First-principles data

r2SCAN+SOC predicts that a W substitutional on Nb (W_{Nb}) (site 3 of 4) in Ta3Nb5P8 in Amm2, No. 38 (1/10 substitution) has a substitution energy E_sub of 1.32 eV.
HSE predicts that a Pd substitutional on Sn (Pd_{Sn}) in columbite-type tin(IV) oxide (1/8 substitution) (remark: doubtful: it includes the strain energy of another functional's geometry) has a substitution energy E_sub of 4.60 eV.
GGA-PBEsol gives a (100) slab of MnB (manganese monoboride) in Cmcm, No. 63 (4.4 Å thick film) a net spin moment of 1.04 Bohr magnetons per atom.
r2SCAN+D3(BJ) gives VSeSH in Pm, No. 6 (remark: doubtful) an average electron effective mass of 0.90 m_e.
r²SCAN predicts that Sr4RhAg2 in C2/m, No. 12 has a min. internuclear distance of 2.882 Å.
rev-vdW-DF2 predicts that a sheet of tolbachite (CuCl2) in C2/m (1 layer) has an E_vac − E_VBM of 6.71 eV.
r2SCAN+SOC gives a (110) slab of ThIrBi in F-43m, No. 216 (4.8 Å thick film) an E_vac − E_VBM of 3.51 eV.
HSE predicts that a neutral Mn-on-Zr antisite in MnV2ZrO6 in R3 (40-atom cell) (remark: doubtful) has a calculated widest DOS gap near the Fermi level EF of 0.734 eV.
PET-MAD-S 1.6 (machine-learned potential) predicts that BaSr2Mg2In2 in R-3m, No. 166 has a compression modulus of 23 GPa.
r2SCAN+SOC predicts that Ba3CaMg in Cmcm, No. 63 has an average volume per atom of 51.7 Å3/atom.
LDA gives TiW in Cmme an electronic density of states near the Fermi level (within about 0.2 eV) of 1.379 states/eV per atom and an average electron speed at the Fermi level of 2.973 10⁵ m/s.
r²SCAN gives a film with its surfaces parallel to the (110) planes of Nb8Pt (slab thickness of about 14 Å) an electron work function of 4.58 eV.
HSE gives a W substitutional on Ta (W_{Ta}) (site 1 of 4) in Ta5Mo3 in I4mm, No. 107 (1/20 substitution) (remark: doubtful: it includes the strain energy of another functional's geometry) a substitution energy E_sub of 0.07 eV.
r²SCAN gives a (10-10) slab of Mg4Pt2PdAu in R-3m, No. 166 (5.2 Å thick film) an electron work function of 3.96 eV.
BEEF-vdW gives a neutral missing Se atom (Va_{Se}) (next to 2 Hf and 1 V) in a sheet of HfTiV2Se8 (36-atom supercell, referenced to the pure elements) (remark: doubtful: it includes the strain energy of another functional's geometry) a defect formation enthalpy ΔHf of 1.71 eV.
r²SCAN predicts that MgCrF6 in R-3, No. 148 has a unit cell dimension a of 5.022 Å and a c-axis lattice parameter of 13.20 Å. Measurements on it find a = 5.091, c = 13.143 Å (diffraction).